HgTe (F-43m) by PBEsol → longitudinal acoustic velocity (polycrystalline average) 2.779 km/s, polycrystalline transverse sound velocity 1.337 km/s, elastic Debye temperature θD 137.4 K; vs experimental value: longitudinal speed of sound 2.76 km/s (298 K), Debye temperature 142 K (sphalerite, 0 K)
B1 ScN by r²SCAN → longitudinal acoustic velocity (polycrystalline average) 10.11 km/s, polycrystalline transverse sound velocity 6.267 km/s, elastic Debye temperature θD 912.2 K; vs experimental value: Debye temperature 721 K
Ge-I by PBEsol → longitudinal acoustic velocity (polycrystalline average) 5.018 km/s, polycrystalline transverse sound velocity 3.013 km/s, elastic Debye temperature θD 348.9 K; vs experimental value: longitudinal speed of sound 5400 m/s, or 5.4 km/s (low frequency), transverse speed of sound 3.18 km/s (298 K, quasi-isotropic), Debye temperature 360 K (diamond, mean value)
zinc-blende GaN (F-43m) by PBEsol+D3(BJ) → longitudinal acoustic velocity (polycrystalline average) 7.542 km/s, polycrystalline transverse sound velocity 4.072 km/s, elastic Debye temperature θD 596.5 K; vs experimental value: GaN (P63mc): longitudinal speed of sound 7.799 km/s (single crystal, average of measured single-crystal elastic constants), transverse speed of sound 4.444 km/s (single crystal, average of measured single-crystal elastic constants); GaN (wurtzite, P63mc): Debye temperature 600 K
AlN (F-43m) by PET-OMat-S+D3(BJ) (machine-learned potential) → longitudinal acoustic velocity (polycrystalline average) 10.61 km/s, polycrystalline transverse sound velocity 6.234 km/s, elastic Debye temperature θD 941.4 K; vs experimental value: AlN (P63mc): longitudinal speed of sound 10.72 km/s (typical polycrystalline ceramic, density 3.23 g/cm3), transverse speed of sound 6.4 km/s (from the single-crystal elastic constants), Debye temperature 988 K (300 K)
C (Fd-3m, No. 227) by LDA → longitudinal acoustic velocity (polycrystalline average) 18.20 km/s, polycrystalline transverse sound velocity 12.34 km/s, elastic Debye temperature θD 2268 K; vs experimental value: longitudinal speed of sound 17.5 km/s (diamond), transverse speed of sound 12.35 km/s (295 K, Voigt-Reuss-Hill average of measured elastic constants), Debye temperature 1860 K (diamond, approximate)
Sn3PbSe4 (Pm-3m) by r²SCAN → longitudinal acoustic velocity (polycrystalline average) 3.787 km/s, polycrystalline transverse sound velocity 2.148 km/s, elastic Debye temperature θD 234.8 K
NaLiAl2O4 (C2221) by r²SCAN → longitudinal acoustic velocity (polycrystalline average) 7.531 km/s, polycrystalline transverse sound velocity 4.156 km/s, elastic Debye temperature θD 610.8 K